* rhombohedral LaBr₂I (space group R-3m, no. 166): vdW-DF-cx heat of formation -2.04 eV/atom
* trigonal Pd₂SrBaAs₂ (space group P-3m1, no. 164): DFT-r2SCAN heat of formation -1.08 eV/atom
* tetragonal ScCaAs (space group P4/nmm, no. 129): DFT (LDA) heat of formation -1.02 eV/atom
* cubic GaAuZr₆ (space group Pm-3, no. 200): SevenNet-l3i5 (machine-learned potential) heat of formation -0.30 eV/atom
* rhombohedral NiRu₃Ti₂ (space group R-3m, no. 166): DFT (LDA) heat of formation -0.22 eV/atom
* rhombohedral Sb₂Ga₂Al₃As₇ (space group R3m, no. 160): r2SCAN+D3(BJ) heat of formation -0.21 eV/atom
* tetragonal Al₂ZnTi (space group I4/mmm, no. 139): BEEF-vdW heat of formation -0.24 eV/atom [measured: Al2ZnTi (alloy, Pm-3m): formation enthalpy = -140 kJ/mol (300 K, direct drop calorimetry)]
* monoclinic MnPbBr₂I₂ (space group C2/m, no. 12): r2SCAN+D3(BJ) heat of formation -1.17 eV/atom
* orthorhombic SnZnCu₂Se₂S₂ (space group Pmn2₁, no. 31): LAK (remark: doubtful: it includes the strain energy of another functional's geometry) heat of formation -0.57 eV/atom
* trigonal AlHfSi (space group P3₂12, no. 153): N12 heat of formation -0.42 eV/atom
* rhombohedral TiP₂S₆ (space group R3, no. 146): r2SCAN+D3(BJ)-ATM heat of formation -0.76 eV/atom
* La2Al2Se (space group R-3m): DFT-PBEsol heat of formation -1.08 eV/atom